{"compound": "LaNi2P2", "space_group": "I4/mmm", "method": "PBEsol", "elastic modulus C33 [GPa]": 182.8, "elastic modulus C44 [GPa]": 110.5, "Poisson's ratio νH in the Hill approximation": 0.244, "vL (polycrystal) [km/s]": 5.973, "transverse acoustic velocity vT in polycrystalline form [km/s]": 3.473, "Debye temperature derived from elastic moduli [K]": 466.1, "lab value": "Debye temperature 426 K (ThCr2Si2-type body-centred tetragonal, ceramic, calorimetric, low-temperature heat capacity)"}
{"compound": "scandium gallium aluminum nitride ScGaAl₂N₄", "space_group": "P4mm", "system": "+2% [001] uniaxial strain", "method": "PBEsol", "elastic modulus C33 [GPa]": 303.8, "elastic modulus C44 [GPa]": 205.4, "strain-induced change in total energy [meV per atom]": 3.155, "uniaxial normal stress (compression negative) [GPa]": 5.292, "Poisson's ratio νH in the Hill approximation": 0.199, "vL (polycrystal) [km/s]": 9.417}
{"compound": "BaGaGeH", "space_group": "P3m1", "method": "PBEsol", "elastic modulus C33 [GPa]": 62.69, "elastic modulus C44 [GPa]": 42.76, "Poisson's ratio νH in the Hill approximation": 0.187, "vL (polycrystal) [km/s]": 4.211, "transverse acoustic velocity vT in polycrystalline form [km/s]": 2.613, "Debye temperature derived from elastic moduli [K]": 313.1}
{"compound": "Ti₂Mo₂CN", "space_group": "I-4m2", "method": "r²SCAN", "elastic modulus C33 [GPa]": 202.4, "elastic modulus C44 [GPa]": 76.08, "direction-averaged Drude plasma frequency [eV]": 3.411, "intraband plasma frequency ωp (E ∥ ab) [eV]": 3.487, "unscreened plasma frequency along c [eV]": 3.254, "direction-averaged ρλ [10⁻¹⁶ Ω m²]": 11.11}
{"compound": "powellite (calcium molybdate)", "method": "PBEsol", "elastic modulus C33 [GPa]": 126.8, "elastic modulus C44 [GPa]": 33.00, "Poisson's ratio νH in the Hill approximation": 0.306, "vL (polycrystal) [km/s]": 5.498, "transverse acoustic velocity vT in polycrystalline form [km/s]": 2.905, "Debye temperature derived from elastic moduli [K]": 413.4, "lab value": "C33 126.5 GPa (single crystal), C44 36.9 GPa (tetragonal 4/m, single crystal), Poisson's ratio 0.286 (tetragonal, single crystal, 298 K, Hill average of single-crystal constants, adiabatic, ultrasonic pulse), longitudinal speed of sound 5.601 km/s (tetragonal, single crystal, 298 K, Hill average of single-crystal constants, adiabatic, ultrasonic pulse), transverse speed of sound 3.066 km/s (tetragonal, single crystal, 298 K, Hill average of single-crystal constants, adiabatic, ultrasonic pulse), Debye temperature 432.8 K (298 K, from elastic constants, Hill average from single-crystal elastic constants, ultrasonic pulse)"}
{"compound": "cadmium zinc selenide CdZn₂Se₃", "space_group": "I-4m2", "method": "PBEsol", "elastic modulus C33 [GPa]": 80.55, "elastic modulus C44 [GPa]": 30.81, "Poisson's ratio νH in the Hill approximation": 0.332, "vL (polycrystal) [km/s]": 4.061, "transverse acoustic velocity vT in polycrystalline form [km/s]": 2.038, "Debye temperature derived from elastic moduli [K]": 235.1}
{"compound": "AlB₂ (aluminum diboride)", "space_group": "P6/mmm", "method": "PBEsol", "elastic modulus C33 [GPa]": 398.0, "elastic modulus C44 [GPa]": 45.98, "Poisson's ratio νH in the Hill approximation": 0.231}
{"compound": "TaAgCo2", "space_group": "P4/mmm", "method": "PBE", "elastic modulus C33 [GPa]": 283.1, "elastic modulus C44 [GPa]": 136.7, "Poisson's ratio νH in the Hill approximation": 0.296, "vL (polycrystal) [km/s]": 5.224, "transverse acoustic velocity vT in polycrystalline form [km/s]": 2.813, "Debye temperature derived from elastic moduli [K]": 390.9}
{"compound": "potassium yttrium sulfide KYS₂", "space_group": "R-3m", "method": "PBEsol", "elastic modulus C33 [GPa]": 77.56, "elastic modulus C44 [GPa]": 28.96, "Poisson's ratio νH in the Hill approximation": 0.236, "vL (polycrystal) [km/s]": 5.238, "transverse acoustic velocity vT in polycrystalline form [km/s]": 3.077, "Debye temperature derived from elastic moduli [K]": 347.5}
{"compound": "TiHfC2", "space_group": "I41/amd", "method": "r²SCAN", "elastic modulus C33 [GPa]": 513.0, "elastic modulus C44 [GPa]": 179.8, "Poisson's ratio νH in the Hill approximation": 0.201, "vL (polycrystal) [km/s]": 7.372, "transverse acoustic velocity vT in polycrystalline form [km/s]": 4.512, "Debye temperature derived from elastic moduli [K]": 659.4}
{"compound": "RbO₃Cl", "space_group": "R3m", "system": "fixed RbO₃Br cell", "method": "PBEsol", "elastic modulus C33 [GPa]": 16.70, "elastic modulus C44 [GPa]": 9.88, "Poisson's ratio νH in the Hill approximation": 0.254, "vL (polycrystal) [km/s]": 2.909, "transverse acoustic velocity vT in polycrystalline form [km/s]": 1.670, "Debye temperature derived from elastic moduli [K]": 212.1}
{"compound": "Nb₄CN₃", "space_group": "P4/mmm", "method": "PBEsol", "elastic modulus C33 [GPa]": 724.5, "elastic modulus C44 [GPa]": 108.6, "Poisson's ratio νH in the Hill approximation": 0.282, "vL (polycrystal) [km/s]": 8.167, "transverse acoustic velocity vT in polycrystalline form [km/s]": 4.502, "Debye temperature derived from elastic moduli [K]": 679.2}
{"compound": "potassium cadmium antimonide K₄CdSb₂", "space_group": "R-3m", "method": "PBEsol", "elastic modulus C33 [GPa]": 34.10, "elastic modulus C44 [GPa]": 3.21, "Poisson's ratio νH in the Hill approximation": 0.305, "vL (polycrystal) [km/s]": 2.792, "transverse acoustic velocity vT in polycrystalline form [km/s]": 1.479, "Debye temperature derived from elastic moduli [K]": 140.5}
{"compound": "hcp lithium metal", "space_group": "P6₃/mmc", "method": "PBEsol", "elastic modulus C33 [GPa]": 29.47, "elastic modulus C44 [GPa]": 6.25, "largest normal-mode wavenumber at the simulation cell's Brillouin-zone center [cm⁻¹]": 322.4, "Poisson's ratio νH in the Hill approximation": 0.314, "vL (polycrystal) [km/s]": 6.114, "transverse acoustic velocity vT in polycrystalline form [km/s]": 3.187, "lab value": "Li (Im-3m): longitudinal speed of sound 6030 m/s; Li (bcc, Im-3m): Poisson's ratio 0.359; Li (β (bcc, A2), Im-3m): transverse speed of sound 2820 m/s"}
{"compound": "Nb₃W₃Al₂ intermetallic", "space_group": "R32", "method": "r²SCAN", "elastic modulus C33 [GPa]": 309.1, "elastic modulus C44 [GPa]": 104.1, "Poisson's ratio νH in the Hill approximation": 0.315, "vL (polycrystal) [km/s]": 5.412, "transverse acoustic velocity vT in polycrystalline form [km/s]": 2.814, "Debye temperature derived from elastic moduli [K]": 369.7}
{"compound": "hexagonal diamond silicon", "method": "PBEsol", "elastic modulus C33 [GPa]": 211.3, "elastic modulus C44 [GPa]": 47.29, "Poisson's ratio νH in the Hill approximation": 0.234, "empirically predicted hardness HV [GPa]": 9.126, "vL (polycrystal) [km/s]": 8.640, "transverse acoustic velocity vT in polycrystalline form [km/s]": 5.092, "lab value": "Si (Fd-3m): microindentation hardness 1150 kgf/mm², longitudinal speed of sound 9101 m/s, transverse speed of sound 5420 m/s (average value); Si (phase not stated): Poisson's ratio 0.22 (single crystal, listed for {111} silicon)"}
{"compound": "AlN (aluminum nitride)", "method": "PBEsol", "elastic modulus C33 [GPa]": 357.4, "elastic modulus C44 [GPa]": 110.8, "Poisson's ratio νH in the Hill approximation": 0.253, "vL (polycrystal) [km/s]": 10.54, "transverse acoustic velocity vT in polycrystalline form [km/s]": 6.060, "Debye temperature derived from elastic moduli [K]": 915.7, "lab value": "C33 395 GPa (wurtzite), C44 124.6 GPa (single crystal, ultrasonic pulse-echo), Poisson's ratio 0.24 (ceramic, 298 K, hot-pressed), longitudinal speed of sound 10400 m/s (single crystal, thickness extensional mode), transverse speed of sound 6.27 km/s (ceramic, hot pressed, 1% porosity), Debye temperature 962 K (wurtzite, for T < 300 K)"}
{"compound": "AlH3", "space_group": "R-3c", "method": "PBEsol", "elastic modulus C33 [GPa]": 123.0, "elastic modulus C44 [GPa]": 57.12, "Poisson's ratio νH in the Hill approximation": 0.056, "vL (polycrystal) [km/s]": 8.043, "transverse acoustic velocity vT in polycrystalline form [km/s]": 5.517, "Debye temperature derived from elastic moduli [K]": 893.8}
{"compound": "TaAl₅ intermetallic", "space_group": "P6₃22", "method": "PBEsol", "elastic modulus C33 [GPa]": 221.5, "elastic modulus C44 [GPa]": 79.85, "Poisson's ratio νH in the Hill approximation": 0.254, "vL (polycrystal) [km/s]": 6.134, "transverse acoustic velocity vT in polycrystalline form [km/s]": 3.523, "Debye temperature derived from elastic moduli [K]": 462.5}
{"compound": "rubidium yttrium sulfide RbYS₂", "space_group": "R-3m", "system": "(0001) in-plane biaxial strain of -0.8%", "method": "PBEsol", "elastic modulus C33 [GPa]": 87.29, "elastic modulus C44 [GPa]": 28.83, "strain-induced change in total energy [meV per atom]": 1.078, "average of the two in-plane principal stresses (tension taken as positive) [GPa]": -0.807, "Poisson's ratio νH in the Hill approximation": 0.248, "vL (polycrystal) [km/s]": 4.808}
{"compound": "InAl2N3", "space_group": "P3m1", "system": "+3% biaxial strain in the (0001) plane", "method": "PBEsol", "elastic modulus C33 [GPa]": 329.0, "elastic modulus C44 [GPa]": 73.26, "strain-induced change in total energy [meV per atom]": 23.18, "average of the two in-plane principal stresses (tension taken as positive) [GPa]": 10.05, "Poisson's ratio νH in the Hill approximation": 0.259, "vL (polycrystal) [km/s]": 7.406}
{"compound": "CuWAl₆ intermetallic", "space_group": "P4/mmm", "method": "PBEsol", "elastic modulus C33 [GPa]": 180.1, "elastic modulus C44 [GPa]": 16.01, "Poisson's ratio νH in the Hill approximation": 0.393, "vL (polycrystal) [km/s]": 5.233, "transverse acoustic velocity vT in polycrystalline form [km/s]": 2.197, "Debye temperature derived from elastic moduli [K]": 301.0}
{"compound": "Pd2Cd3", "space_group": "P-3m1", "method": "PBEsol", "elastic modulus C33 [GPa]": 192.3, "elastic modulus C44 [GPa]": 17.58, "Poisson's ratio νH in the Hill approximation": 0.390, "vL (polycrystal) [km/s]": 3.768, "transverse acoustic velocity vT in polycrystalline form [km/s]": 1.603, "Debye temperature derived from elastic moduli [K]": 201.3}
{"compound": "gallium aluminum nitride GaAl₂N₃", "space_group": "P3m1", "system": "(0001) in-plane biaxial strain of -3%", "method": "PBEsol", "elastic modulus C33 [GPa]": 486.4, "elastic modulus C44 [GPa]": 88.84, "strain-induced change in total energy [meV per atom]": 31.44, "average of the two in-plane principal stresses (tension taken as positive) [GPa]": -15.84, "Poisson's ratio νH in the Hill approximation": 0.294, "vL (polycrystal) [km/s]": 9.345}
{"compound": "LuBi2O4Cl", "space_group": "P4/mmm", "method": "PBEsol", "elastic modulus C33 [GPa]": 94.68, "elastic modulus C44 [GPa]": 25.00, "Poisson's ratio νH in the Hill approximation": 0.278, "vL (polycrystal) [km/s]": 3.908, "transverse acoustic velocity vT in polycrystalline form [km/s]": 2.168, "Debye temperature derived from elastic moduli [K]": 284.9}
{"compound": "Be (beryllium)", "space_group": "P6₃/mmc", "method": "PBEsol", "elastic modulus C33 [GPa]": 380.1, "elastic modulus C44 [GPa]": 165.4, "Poisson's ratio νH in the Hill approximation": 0.053, "vL (polycrystal) [km/s]": 13.27, "transverse acoustic velocity vT in polycrystalline form [km/s]": 9.118, "Debye temperature derived from elastic moduli [K]": 1487, "lab value": "C33 336.4 GPa (single crystal, 298 K, adiabatic), C44 162.5 GPa (hcp, single crystal, 298 K), Poisson's ratio 0.05 (isotropic), longitudinal speed of sound 12.89 km/s (isotropic), transverse speed of sound 8.9 km/s, Debye temperature 1460 K"}
{"compound": "Ag3Cu3Sn2", "space_group": "P-6m2", "method": "r²SCAN", "elastic modulus C33 [GPa]": 157.5, "elastic modulus C44 [GPa]": 41.65, "Poisson's ratio νH in the Hill approximation": 0.355, "vL (polycrystal) [km/s]": 3.938, "transverse acoustic velocity vT in polycrystalline form [km/s]": 1.867, "Debye temperature derived from elastic moduli [K]": 245.3}
{"compound": "tantalum niobium carbide TaNb₂C₃", "space_group": "P-3m1", "method": "PBEsol", "elastic modulus C33 [GPa]": 568.8, "elastic modulus C44 [GPa]": 263.1, "direction-averaged Drude plasma frequency [eV]": 7.174, "intraband plasma frequency ωp (E ∥ ab) [eV]": 7.191, "unscreened plasma frequency along c [eV]": 7.142, "direction-averaged ρλ [10⁻¹⁶ Ω m²]": 7.826}
{"compound": "BaAlSiH", "space_group": "P3m1", "system": "-1.6% [0001] uniaxial strain", "method": "PBEsol", "elastic modulus C33 [GPa]": 64.68, "elastic modulus C44 [GPa]": 47.24, "strain-induced change in total energy [meV per atom]": 0.961, "uniaxial normal stress (compression negative) [GPa]": -0.887, "Poisson's ratio νH in the Hill approximation": 0.193, "vL (polycrystal) [km/s]": 5.293}
{"compound": "SiC", "space_group": "P3m1", "system": "+0.75% biaxial strain in the (0001) plane", "method": "PBEsol", "elastic modulus C33 [GPa]": 490.1, "elastic modulus C44 [GPa]": 129.9, "strain-induced change in total energy [meV per atom]": 1.924, "average of the two in-plane principal stresses (tension taken as positive) [GPa]": 4.034, "Poisson's ratio νH in the Hill approximation": 0.171, "vL (polycrystal) [km/s]": 11.66, "lab value": "unstrained SiC (phase not stated): Poisson's ratio 0.17 (ceramic grade SiC-1), longitudinal speed of sound 12099 m/s (ceramic)"}
{"compound": "Ga2AlP3", "space_group": "I-4m2", "method": "PBEsol", "elastic modulus C33 [GPa]": 131.7, "elastic modulus C44 [GPa]": 63.97, "Poisson's ratio νH in the Hill approximation": 0.253, "empirically predicted hardness HV [GPa]": 7.617, "vL (polycrystal) [km/s]": 6.559, "transverse acoustic velocity vT in polycrystalline form [km/s]": 3.771}
{"compound": "GaBP2", "space_group": "P3m1", "method": "LDA", "elastic modulus C33 [GPa]": 325.0, "elastic modulus C44 [GPa]": 65.35, "Poisson's ratio νH in the Hill approximation": 0.219, "empirically predicted hardness HV [GPa]": 12.25, "vL (polycrystal) [km/s]": 7.684, "transverse acoustic velocity vT in polycrystalline form [km/s]": 4.608}